As measured, unstrained ZrCo6Ge6 (P6/mmm) has a volume of 13.32 Å³/atom (diffraction). Calculations on ZrCo6Ge6 in P6/mmm (-1.5% biaxial strain parallel to (0001)) with PET-MAD-S 1.6 (machine-learned potential) yield a cell volume per atom of 12.6 Å³/atom. Calculations on SiCO4 in Cmmm (at 1 GPa) with PBE+D3(BJ) yield a cell volume per atom of 7.6 Å³/atom. With PET-MAD-S 1.6 (machine-learned potential), we obtain for HfP2S6 in Fdd2 (+1% biaxial strain parallel to (001)) a cell volume per atom of 28.0 Å³/atom. With MACE-MPA-0 (machine-learned potential), we obtain for Ga2SiO5 in Pnma (-1% biaxial strain parallel to (010)) a cell volume per atom of 11.5 Å³/atom. Calculations on HfZr3S8 in P1 (-0.8% uniaxial strain along [100]) with GGA-PBE yield a cell volume per atom of 20.7 Å³/atom. Calculations on Ge5C3 in P-43m (+2% uniaxial strain parallel to [001]) with LDA yield a cell volume per atom of 13.9 Å³/atom. Experimentally, NiFe (P4/mmm) has a volume of 11.49 Å³/atom (diffraction). With EAM (force field), we obtain for L10 NiFe in P4/mmm a cell volume per atom of 11.3 Å³/atom. With LDA, we obtain for Pb2Si in Imm2 (at 4 GPa) a cell volume per atom of 28.4 Å³/atom. Calculations on TiNbN2 in P-6m2 (+2% uniaxial strain parallel to [0001]) with PET-OMAD-S (machine-learned potential) yield a cell volume per atom of 10.0 Å³/atom. Calculations on Na3BrI2 in P-3m1 with MACE-MPA-0 (machine-learned potential) yield a cell volume per atom of 32.4 Å³/atom. With GGA-PBEsol, we obtain for TaNbCo6 in P-6m2 a cell volume per atom of 11.5 Å³/atom. With PET-OMat-S (machine-learned potential), we obtain for RuRhGa2 in P4/mmm a cell volume per atom of 13.9 Å³/atom. Calculations on GeSi3C3Sn in R3m (+1% uniaxial strain parallel to [1-100]) with GGA-PBEsol yield a cell volume per atom of 13.9 Å³/atom. With PET-OMat-S (machine-learned potential), we obtain for Lu2Ni3Si5 in Ibam a cell volume per atom of 14.6 Å³/atom. Calculations on AlB3N3As in P3m1 with r²SCAN+D3(BJ) yield a cell volume per atom of 11.0 Å³/atom. With PBE+D3(BJ), we obtain for Re2S3Te in Imm2 a cell volume per atom of 18.5 Å³/atom. In experiments on unstrained NaSn2As2 (R-3m), the volume is 25.55 Å³/atom (diffraction). Calculations on NaSn2As2 in R-3m (+1.5% biaxial strain parallel to (0001)) with GGA-PBEsol yield a cell volume per atom of 25.9 Å³/atom. Calculations on TiW2 in Cmmm (-0.75% biaxial strain parallel to (001)) with revPBE yield a cell volume per atom of 16.2 Å³/atom. Calculations on CuAl4 in Ccce with GGA-PBEsol yield a cell volume per atom of 16.5 Å³/atom. Calculations on SrLa2P2Cl2 in Cc (-1% biaxial strain parallel to (001)) with PET-MAD-S 1.6 (machine-learned potential) yield a cell volume per atom of 26.5 Å³/atom. With GGA-PBEsol, we obtain for In3Al2P5 in I-4m2 a cell volume per atom of 23.3 Å³/atom. With GGA-PBE, we obtain for AgCuAl in Imm2 (+2% uniaxial strain parallel to [001]) a cell volume per atom of 14.8 Å³/atom. With r²SCAN, we obtain for NbMoCo4 in F-43m a cell volume per atom of 12.1 Å³/atom. Calculations on Sc5Al2N7 in R-3m (+1.5% biaxial strain in the (0001) plane) with GGA-PBE yield a cell volume per atom of 10.9 Å³/atom.